DFT results

HSE gives CaGe3S4 [Pm] (+2.4% biaxial strain in the (010) plane, other dimensions held) a theoretical smallest valence-to-conduction band gap at the same k-point of 1.222 eV.

DSH gives Ge2TiF8 [C2/m] a theoretical smallest valence-to-conduction band gap at the same k-point of 5.732 eV.

SCAN+rVV10 predicts that Au3FrS2 [P-3m1] (on the lattice of FrAg3S2) has a theoretical smallest valence-to-conduction band gap at the same k-point of 1.861 eV.

HSE gives CaCdOS [P63mc] (on the lattice of CaCdOSe) a theoretical smallest valence-to-conduction band gap at the same k-point of 2.632 eV.

B3LYP predicts that cinnabar CdTe [P3121] has a theoretical smallest valence-to-conduction band gap at the same k-point of 1.284 eV. In experiments on CdTe (F-43m), the band gap is 1.47 eV (300 K).

GGA-PBEsol gives ZnHfO3 [R-3] a theoretical smallest valence-to-conduction band gap at the same k-point of 4.144 eV.

SCAN gives Li2BaCdSb2 [C2/m] a theoretical smallest valence-to-conduction band gap at the same k-point of 0.788 eV.

HSE gives HgCdC4N4S4 [I-4] a theoretical smallest valence-to-conduction band gap at the same k-point of 3.728 eV. Experiment gives HgCdC4N4S4 (I-4) a band gap of 3.27 eV.